DFT results

orthorhombic Te (space group #65)
functional: HSE06+D3(BJ)
calculated Eg: 0.0 eV
experiment: Te (trigonal): band gap = 0.33 eV (300 K, direct)

tetragonal ordered Hg0.6Zn0.4Te (space group #119), -1.2% uniaxial deformation along [001]
functional: r2SCAN
energy relative to the unstrained structure: 0.422 meV/atom
uniaxial stress (+ tensile, − compressive): -0.341 GPa

Hf2Nb2PdIn (space group Pm)
functional: PET-OMat-S (machine-learned potential)
remark: doubtful: the cell and its end members may not have kept one structure
mixing energy relative to Nb4PdIn and Hf4PdIn in the Cmmm structure: 47.06 meV/atom

orthorhombic Ca6NiPd2In3 (space group #65)
functional: PBEsol
mean atomic volume: 24 Å³/atom

rhombohedral Pb3SnSe4 (space group #166)
functional: optB88-vdW
mean atomic volume: 29 Å³/atom

NbRuIrCo (space group Pmmm)
functional: PBEsol
ν (Hill average): 0.271
longitudinal wave velocity of the polycrystalline aggregate: 6.150 km/s
speed of sound (shear waves, polycrystal): 3.448 km/s
ΘD (elastic): 479.2 K

trigonal NbWHfC3 (space group #156)
functional: HSE06
calculated Eg: 0.0 eV

Pt3Si2 (space group R-3m)
functional: HSE06
mean atomic volume: 16 Å³/atom

rhombohedral YNi2Ge (space group #166)
functional: r2SCAN
density of states N(E) averaged over approximately EF ± 0.2 eV: 0.579 states/eV per atom
mean Fermi velocity ⟨vF⟩: 5.379 10⁵ m/s
isotropically averaged Drude plasma energy: 5.618 eV
unscreened plasma energy in the basal plane: 6.251 eV
bare c-axis plasma frequency ωp,c: 4.066 eV
ρ0λ averaged over transport directions: 9.649 10⁻¹⁶ Ω m²

orthorhombic AuAg3 (space group #69)
functional: PBEsol
cell parameter a: 5.743 Å
lattice parameter b: 5.755 Å
unit-cell edge length c: 8.091 Å
calculated density: 12.93 g/cm³
average nearest-neighbour interatomic distance: 2.868 Å
average nearest-neighbor distance around Ag (CN = 12): 2.870 Å

tetragonal Ru3Al5 (space group #99)
functional: HISS
density of states N(E) averaged over approximately EF ± 0.2 eV: 0.446 states/eV per atom

MoP2 (space group C2/m), at 12 GPa
functional: SCAN+rVV10
calculated Eg: 0.0 eV
experiment: MoP2 (orthorhombic Cmc21) at ambient pressure: band gap = 0 eV (metallic, no gap)

Hf3NbCN3 (space group Immm)
functional: HSE06
calculated Eg: 0.0 eV

orthorhombic Ga3AlPAs3 (space group #25), ε_biax = +1.5% in the (001) plane
functional: PBEsol
mean atomic volume: 22 Å³/atom

cubic Ta2RuRh (space group #225)
functional: SCAN
density of states N(E) averaged over approximately EF ± 0.2 eV: 1.345 states/eV per atom
mean Fermi velocity ⟨vF⟩: 3.424 10⁵ m/s

trigonal ordered Mg0.25Cd0.75Te (space group #156)
functional: r2SCAN
remark: doubtful
lattice thermal conductivity parallel to c (300 K): 4.334 W/m·K

cubic MoMn2Al (space group #225), ε_biax = -3% in the (001) plane
functional: MACE-MPA-0 (machine-learned potential)
lowest Γ-point phonon frequency excluding acoustic modes (imaginary reported as negative): 194.8 1/cm

tetragonal Fr2ZnF5 (space group #123), -2% uniaxial deformation along [110]
functional: PET-MAD-S 1.6 (machine-learned potential)
remark: without LO-TO splitting
maximum zone-center phonon frequency (no LO-TO splitting): 352 1/cm

ilmenite-type ZnSnO3 (space group R-3)
functional: PET-MAD-S 1.6 (machine-learned potential)
remark: without LO-TO splitting
maximum zone-center phonon frequency (no LO-TO splitting): 632 1/cm

hexagonal Hf4InSnN2 (space group #187)
functional: HSE06
mean atomic volume: 17 Å³/atom

monoclinic Ba2Ag2S2Se (space group #12), ε_biax = +1.5% in the (001) plane
functional: r2SCAN
mean atomic volume: 29 Å³/atom

CsAu3S2 (space group P-3m1)
functional: HSE06
calculated Eg: 3.1 eV

Gd2Ru3Pt (space group R-3m)
functional: SevenNet-0 (machine-learned potential)
lowest Γ-point phonon frequency excluding acoustic modes (imaginary reported as negative): 52.70 1/cm

trigonal RbLiZnF6 (space group #149)
functional: HSE06
remark: without LO-TO splitting
maximum zone-center phonon frequency (no LO-TO splitting): 472 1/cm

vulcanite CuTe (space group Pmmn)
functional: HSE06+D3(BJ)
calculated Eg: 0.0 eV

orthorhombic YCuSSe (space group #35)
functional: MACE-MPA-0 (machine-learned potential)
lowest Γ-point phonon frequency excluding acoustic modes (imaginary reported as negative): 19.67 1/cm

rhombohedral HgZn3SeTe3 (space group #160), with the lattice vectors of HgZn3STe3
functional: Hartree-Fock
calculated lowest direct band-gap energy E_dir: 6.560 eV

rhombohedral Ta2AlC (space group #160), with the lattice vectors of Ta2InC
functional: PET-OMat-S (machine-learned potential)
lowest Γ-point phonon frequency excluding acoustic modes (imaginary reported as negative): 114.1 1/cm

cubic ordered IrAl0.5Ga0.5 (space group #225)
functional: HSE06
mean atomic volume: 14 Å³/atom

tetragonal Sr4SbPBr2 (space group #119), pressurized to 1 GPa
functional: PBEsol
calculated lowest direct band-gap energy E_dir: 0.921 eV

tetragonal LiAgGa2S4 (space group #121), ε_biax = +2.4% in the (001) plane
functional: PBEsol
lowest Γ-point phonon frequency excluding acoustic modes (imaginary reported as negative): 60.55 1/cm

tetragonal TiNi5Sb (space group #123)
functional: r2SCAN
E_form: -0.2 eV atom⁻¹